Computed values

Crystal; Symmetry; Case; observed; Functional; Remark; Result
delafossite CuInO2 (11-20); -; 10.1 Å film; -; vdW-DF-cx; doubtful: it includes the strain energy of another functional's geometry; surface energy per unit area 1.2 J m⁻²
NaCu2; Fd-3m; Pb substituting for Na, 1 in 8; -; r²SCAN; -; "unit cell dimension a 7.152 Å; mean dopant–neighbour distance over the 16 closest atoms 2.995 Å; per-atom volume change ΔV/V_0 0.434 %"
SnPbSSe (11-20); P3m1, no. 156; 8.1 Å film; -; LDA; doubtful: the cells may differ in a second way, such as a distortion that only some of them made, so their differences needn't come from the stated change; ionization potential 4.7 eV
YIn3N4; Pm-3m, no. 221; C-for-N substitution (next to 6 In), 12.5% C; -; PBE; -; N(E) within ~0.4 eV of E_F 0.280 states/eV per atom
PbSiC2 (11-20); P63mc, no. 186; 6.8 Å film; -; PBE; -; ionization potential 3.7 eV
Mo6SbS8; R-3, no. 148; neutral O interstitial, 30-atom cell; -; r²SCAN; -; N(E) within ~0.4 eV of E_F 0.304 states/eV per atom
ScHf4N5 (001); I4/m, no. 87; 4.5 Å film; -; PBE; -; N(E) within ~0.2 eV of E_F 0.502 states/eV per atom
ZrTi2SnTe8; P2/m, no. 10; -; -; PBE+D3(BJ); -; lowest zone-centre optic mode frequency (negative when imaginary) 37.70 cm⁻¹
LaHg2; P6/mmm, no. 191; neutral B interstitial, 36-atom cell; -; PBEsol; -; largest displacement magnitude among host-lattice atoms 0.140 Å
ordered Mg0.25Cd0.25Zn0.5S (11-20); P3m1, no. 156; 3.9 Å film; -; PBEsol; -; "mean nearest-neighbor separation 2.284 Å; film thickness (nucleus to nucleus) 2.496 Å; shortest interatomic distance 2.240 Å"
hexagonal close-packed Re (11-20); -; 8.3 Å film; -; LDA; doubtful: it includes the strain energy of another functional's geometry; surface energy per unit area 3.6 J m⁻²
ordered ZrTa0.5Nb0.5N2; P-6m2, no. 187; neutral C interstitial, 32-atom cell; -; PBE; -; largest displacement magnitude among host-lattice atoms 0.713 Å
YNbMo4; F-43m, no. 216; neutral Mo vacancy, 24-atom cell, from the pure elements; -; PBE; doubtful: it includes the strain energy of another functional's geometry; defect formation enthalpy ΔH_f 2.7 eV
ordered Sc0.5Al0.5N; P3m1, no. 156; -; -; PBE; -; computed E_g^dir 3.172 eV
fluorite-type Al2Cu; -; neutral Cu vacancy, 24-atom cell, Al-rich; -; SCAN; doubtful: it includes the strain energy of another functional's geometry; defect formation enthalpy ΔH_f 1.2 eV
NbMoS2Se2; P3m1, no. 156; -; -; SCAN; doubtful; N(E) within ~0.4 eV of E_F 0.367 states/eV per atom
GeO2; P63/mmc, no. 194; -; GeO2 (amorphous): formation enthalpy = -128.3 kcal/mol, or -1.855 eV/atom (298 K, glass); PBEsol; doubtful: it includes the strain energy of another functional's geometry; ΔE_f -1.6 eV/atom
BeCo2Si; Fm-3m, no. 225; -; -; PBEsol; doubtful; N(E) within ~0.4 eV of E_F 0.398 states/eV per atom
ThRhAl; P31m, no. 157; neutral B interstitial, 27-atom cell; -; PBEsol; -; N(E) within ~0.4 eV of E_F 0.623 states/eV per atom
ordered Sc0.5In0.5N (010); C2/m, no. 12; 6.5 Å film; -; PBEsol; -; ionization potential 4.2 eV
beta-tin Si (001); I41/amd, no. 141; 8.6 Å film; Si (Fd-3m): surface energy = 1.24 J/m²; CHGNet 0.3.0 (machine-learned potential); -; surface energy per unit area 0.4 J m⁻²
CaH2O2; P-3m1, no. 164; -; volume = 10.96 Å³/atom (diffraction); PBEsol+D3(BJ); -; volume per atom 10 Å³/atom
TiIrSi2; P21/m; (010) surface, 6.0 Å film; -; PBEsol; -; "mean nearest-neighbor separation 2.410 Å; film thickness (nucleus to nucleus) 4.338 Å; shortest interatomic distance 2.265 Å"
Fe2Pt3Ni; P2/m; (001) surface, 13.2 Å film; -; SevenNet-0 (machine-learned potential); -; surface energy per unit area 1.3 J m⁻²
B2NP (11-20); R3m, no. 160; 13.0 Å film; -; PBEsol; -; surface energy per unit area 0.5 J m⁻²
SnSiO4; P21212; (010) surface, 7.4 Å film; -; r²SCAN; -; ionization potential 7.3 eV
In3P2As; P3m1, no. 156; neutral As vacancy, 24-atom cell; -; PBEsol+D3; doubtful: the moment doesn't fit the electron count, so bands are partly filled on this k-mesh; "total magnetization of the cell 0.550 μB; maximum site-projected spin moment 0.109 μB"
ordered Sn0.5Ge0.5; Fmmm, no. 69; -; -; PET-OMat-S (machine-learned potential); -; volume per atom 24 Å³/atom
Sn2SiGe7; Cm; neutral Sn vacancy (next to 3 Ge and 1 Si), 30-atom cell; -; revTPSS; -; N(E) within ~0.4 eV of E_F 0.225 states/eV per atom
NaIO2F2; Cmcm, no. 63; Hg-for-Na substitution, 1 in 4; -; PBEsol; -; substitutional energy 4.6 eV
HfGeO4 (100); Cmmm, no. 65; 9.7 Å film; -; r²SCAN; -; surface energy per unit area 1.2 J m⁻²
GaAlSb2; Cm; -; -; PBE; -; "unit cell dimension a 14.60 Å; b-axis lattice constant 4.403 Å; length of lattice vector c 7.619 Å; density 4.688 g/cm³; mean nearest-neighbor separation 2.693 Å; β angle of the conventional unit cell 100.1 degrees"